Calculations on HfZr$_2$TiN$_4$ (space group Cm) with r²SCAN (remark: doubtful: it includes the strain energy of another functional's geometry) yield an E$_{rel}$ (reference: Pmm2 ordering, 62% unlike pairs) of -6.506 meV atom⁻¹.
Calculations on W$_4$S$_5$Se$_3$ (space group Pm) (biaxially strained by +1% in the (001) plane, cell otherwise fixed) with GFN1-xTB (tight binding) yield an electron effective mass of 0.56 m0.
With PBEsol, we obtain for a 2D form of Bi$_2$S$_3$ (+2.4% in-plane biaxial strain) an average nearest-neighbor distance of 2.784 angstrom, a vertical height h between the lowest and highest atoms of 6.410 angstrom, a distance from sulfur to the closest atom in its first coordination shell of 2.736 angstrom and a distance from S to its farthest first-shell neighbor of 2.975 angstrom.
With SevenNet-0 (machine-learned potential), we obtain for HfZr$_4$C$_2$P$_3$ (space group R-3m) (remark: without LO-TO splitting) a highest-frequency Γ mode without LO–TO splitting of 432 cm^-1.
With LDA, we obtain for AlB2-type ScB$_2$ (space group P6/mmm) an average volume per atom of 9.6 Å³/atom. Measurements on it find a volume of 10.08 Å³/atom (diffraction).
With PBEsol, we obtain for Fe (space group Fm-3m) (remark: doubtful) a bulk modulus K of 321 GPa. In the lab, Fe (Im-3m) shows a bulk modulus of 170 GPa (293 K).
Calculations on a sheet of SrBi2O4 with PBE yield an ionization energy of 4.73 eV.
With AM05, we obtain for Mn$_4$Hg$_3$Pd (space group Im-3m) a theoretical energy gap of 0.00 eV.